Simulation summary

1. Mo3 O8 Sr2 in C2/m: TPSS V/N 13.5 A^3/atom
2. ordered Si0.5Ge0.5S2 in P-3m1: rVV10 V/N 19.5 A^3/atom
3. Ag2 Hg1 Sn1 Te4 in Fmm2: DFT (PBEsol) V/N 32.9 A^3/atom
4. Ag2 Au1 In1 in P4/mmm: DFT (PBEsol) V/N 17.8 A^3/atom
5. Hf2 O8 Ti1 V1 in Imm2: DFT (PBEsol) V/N 11.2 A^3/atom
6. B4 Ga3 N4 P3 in R3m, at 3 GPa: rev-vdW-DF2 V/N 11.1 A^3/atom
7. ordered InAs0.25Sb0.75 in Amm2: DFT (PBEsol) V/N 33.0 A^3/atom
8. Sr2Cu2ZnO2S2 in I4/mmm: HSE06 hybrid DFT V/N 15.9 A^3/atom
9. C6H5IN2 in P-1: HSE06+D3(BJ) V/N 13.3 A^3/atom
10. ordered Mg0.25Hg0.75S in R3m: PET-MAD-S 1.6 (machine-learned potential) V/N 25.3 A^3/atom
11. Al3 Co4 Ta1 in I4/mmm: DFT (PBEsol) V/N 12.0 A^3/atom
12. Hg2 S4 Te1 Zn3 in Imm2, -0.8% biaxial strain in the (001) plane: DFT (PBEsol) V/N 23.0 A^3/atom
13. Ag3AsO4 in P-43n, at 8 GPa: PET-MAD-S 1.6 (machine-learned potential) V/N 13.4 A^3/atom; vs experimental value: Ag3AsO4 (P-43n) at ambient pressure: volume = 14.31 Å³/atom (diffraction)
14. ordered Mg0.5Zn0.5Pt3 in Fm-3m, -0.8% biaxial strain in the (111) plane: BEEF-vdW V/N 15.5 A^3/atom
15. hexagonal CrSi2, -1% uniaxial strain along [0001]: SevenNet-l3i5 (machine-learned potential) V/N 11.9 A^3/atom; vs experimental value: unstrained CrSi2 (P6422): volume = 12.02 Å³/atom (diffraction)
16. Bi6 O8 Te1 in R-3: r2SCAN meta-GGA V/N 21.4 A^3/atom
17. As1 Ca1 in P-62m, -0.5% uniaxial strain along [0001]: r2SCAN meta-GGA V/N 26.4 A^3/atom; vs experimental value: unstrained As1 Ca1 (P-62m): volume = 26.39 Å³/atom (diffraction)
18. CdSn3Se4 in R-3m, R3m order with 12% unlike pairs: r2SCAN meta-GGA V/N 26.2 A^3/atom
19. Mo1 N4 Ti1 Zr2 in P2/m, +3% biaxial strain in the (100) plane: r2SCAN meta-GGA V/N 11.3 A^3/atom
20. Co1 Pd5 in P-6m2, -0.8% biaxial strain in the (0001) plane: SevenNet-0 (machine-learned potential) V/N 14.7 A^3/atom
21. Mn1 Zn12 in Im-3: DFT (PBEsol) V/N 14.3 A^3/atom
22. F6 Mn1 Ti1 in P-1, -1% biaxial strain in the (010) plane: r2SCAN meta-GGA V/N 13.5 A^3/atom
23. Cr1 La2 Mg1 O6 in R-3, +1.6% biaxial strain in the (0001) plane: DFT-LDA V/N 11.4 A^3/atom
24. C1 N4 Ta3 V2 in P3m1: DFT (PBEsol) V/N 9.9 A^3/atom
25. C14H22Cl2Cu2N4O2 in P-1: HSE06+D3(BJ) V/N 9.5 A^3/atom; vs experimental value: volume = 9.98 Å³/atom (293 K, diffraction)
26. Co3 Pd1 Pt2 in P3m1: EAM (force field) V/N 13.2 A^3/atom
27. D019 Fe3Ga in P63/mmc, -2% biaxial strain in the (0001) plane: CHGNet 0.3.0 (machine-learned potential) V/N 11.8 A^3/atom; vs experimental value: unstrained Fe3Ga (Pm-3m): volume = 12.67 Å³/atom (diffraction)
28. Pd3 Rh2 in R-3m, at 6 GPa: DFT (PBEsol) V/N 13.8 A^3/atom
29. stannite Cu2ZnGeSe4 in I-42m, at 2 GPa: DFT-LDA V/N 20.4 A^3/atom; vs experimental value: Cu2ZnGeSe4 (I-42m) at ambient pressure: volume = 21.73 Å³/atom (diffraction)
30. LaCdPO in R-3m: MACE-MPA-0 (machine-learned potential) V/N 20.4 A^3/atom
31. Sr2CaMgCl8 in Cmmm, +2% biaxial strain in the (100) plane: MACE-MPA-0 (machine-learned potential) V/N 30.8 A^3/atom
32. Al1 Ga1 S4 Zn1 in I-4: r2SCAN meta-GGA V/N 20.9 A^3/atom